GaLiS2 in P-4m2, on the lattice of LiInS2
functional: hybrid DFT (HSE06)
computed smallest direct gap: 2.646 eV
expt.: unstrained GaLiS2 (orthorhombic Pna21): band gap 4.15 eV (single crystal, optical absorption)